Compound & Space group & Theory & Remark & Slope of ln(magnetic moment) vs. ln(volume) & Bulk modulus [GPa] & expt. \\
\hline
CrCo2Rh & I-4m2 & r²SCAN & - & 1.27 & 174 & - \\
Er$_{2}$CoSi$_{2}$ & C2/m & r²SCAN & 4f moments left out & 1.54 & 107 & - \\
Hf$_{2}$V$_{3}$Ga & R$\bar{3}$m & r²SCAN & - & 4.00 & 114 & - \\
Ni3Pt2Cu2 & C2/m & r²SCAN & - & 1.39 & 200 & - \\
CoPd$_{4}$Al$_{5}$ & P4/mmm & r²SCAN & - & 1.71 & 170 & - \\
Co$_{21}$Ga$_{2}$B$_{6}$ & Fm$\bar{3}$m & r²SCAN & - & 1.17 & 236 & - \\
Sc2FeSnC & P4/mmm & r²SCAN & - & 0.76 & 111 & - \\
BiMgCrO$_{5}$ & P2$_{1}$/c & r²SCAN+U & - & -0.07 & 68.8 & - \\
MgCr6Ge6 & Amm2 & r²SCAN & - & 1.44 & 86.4 & - \\
GdCu$_{4}$In & F$\bar{4}$3m & r²SCAN & - & 0.03 & 113 & - \\
EuGe$_{3}$ & P6$_{3}$/mmc & r²SCAN & - & 0.03 & 48.4 & - \\
Mn$_{6}$CoRu & Cmmm & r²SCAN & - & 0.69 & 118 & - \\
Mn2Rh5ZnB2 & P4/mbm & r²SCAN & - & 0.35 & 205 & - \\
Cu$_{6}$FeSnS$_{8}$ & F$\bar{4}$3m & r²SCAN & - & 1.09 & 82.6 & - \\
Ni$_{8}$RuS$_{8}$ & Fm$\bar{3}$m & r²SCAN & - & 1.00 & 138 & - \\
TiNb$_{15}$ & Pm$\bar{3}$m & r²SCAN & - & 7.94 & 169 & - \\
Mn$_{6}$AlSi & P4/mmm & r²SCAN & - & 1.04 & 126 & - \\
NiPt$_{3}$Ga & Cmcm & r²SCAN & - & 1.30 & 227 & - \\
EuCd2As2 & P-3m1 & r²SCAN+rVV10 & - & 0.01 & 57.0 & bulk modulus 60 GPa (powder, room-temperature synchrotron XRD in neon to 34.6 GPa) \\
Sc3VC4 & Immm & r²SCAN & - & 3.85 & 169 & - \\
Nb6MnGa & Pm-3 & r²SCAN & - & 1.90 & 162 & - \\
ScMnCoSi2 & I-4m2 & r²SCAN & - & 1.08 & 140 & - \\
Ba5Ga2 & Ibam & r²SCAN & - & 7.95 & 14.3 & - \\
Ti$_{2}$FeRh$_{2}$CuAl$_{2}$ & P$\bar{4}$m2 & r²SCAN & - & 4.72 & 168 & - \\